Calculated properties

La2Ni2Cd3 (Cmmm) / r²SCAN with spin-orbit coupling / signed inversion gap at the r2SCAN level (positive if normal, negative if inverted): -0.54 eV
Ge2Te3 (C2) / r²SCAN / total magnetic moment per atom: 0.00 Bohr magnetons per atom
Sc4Sb3Te (Cmmm) / r²SCAN+rVV10, quasi-harmonic to first order / mean linear CTE (300–1000 K, r2SCAN): 12.0 10⁻⁶/K / (∂P/∂T)_V at 300 K (r2SCAN): 2.41 MPa/K / Grüneisen γ (300 K, r²SCAN): 1.53 / mean linear thermal expansivity at 300 K calculated with r2SCAN including London dispersion: 11.4 10⁻⁶/K
orthorhombic BaCeO3 (Pnma) / Boltzmann equation in r²SCAN / ratio of coherence conductivity κ_c to total lattice thermal conductivity κ_L at 300 K (BTE with the r2SCAN functional): 22.03 % / lattice thermal conductivity anisotropy ratio κ_max/κ_min at 300 K (BTE, r2SCAN): 1.09 / minimum over directions of the lattice thermal conductivity κ_l at 300 K from r2SCAN Boltzmann transport: 1.80 W m⁻¹ K⁻¹ / mean relative spectral width of the phonon modes at 300 K from Boltzmann transport theory at the r²SCAN level: 5.04 % / κ_l,avg at T = 300 K (r²SCAN): 1.9 W m⁻¹ K⁻¹
trigonal BaZnO2 (P3121) / HSEsol, of the electrons alone, at long wavelengths / birefringence: 0.009 / refractive index n: 1.910
cubic La3Ga5O12 (Ia-3d) / HSE06+D3 / low-frequency dielectric constant: 12.6
Li2ZnGeSe4 (I-4) / r²SCAN / formation energy from the elements: -0.91 eV/atom
orthorhombic TaGe (Pnma) / r²SCAN / total magnetic moment per atom: 0.00 Bohr magnetons per atom
tetragonal RbLiBeTe2 (I-4m2) / HSE06 / calculated electronic band gap: 2.88 eV
Fe5Ni2 (I4/mmm), (001) surface / r²SCAN / γ_surf: 2.23 J/m²
SrRhP (P213) / r²SCAN / shear modulus μ: 29 GPa / Young modulus: 78 GPa
B3 BeTe / a fit to the RPA's screening (on r²SCAN's bands) / range-separation parameter: 1.21 Å⁻¹
GdFeO3-type BiRhO3 / HSE06 / calculated electronic band gap: 1.72 eV; vs experiment: band gap = 1.3 eV (powder, diffuse reflectance)
Sn4GeTe4Se (R3m) / r²SCANh / formation energy from the elements: -0.22 eV/atom
zinc-blende AlAs (F-43m) / MPB, on r²SCAN with the gap of HSE06 / shortest anomalous-dispersion wavelength λ_min of a waveguide: 660 nm
rhombohedral Zn2ScSbO6 (R3), (11-20)-oriented surface / r²SCAN / γ_surf: 1.52 J/m²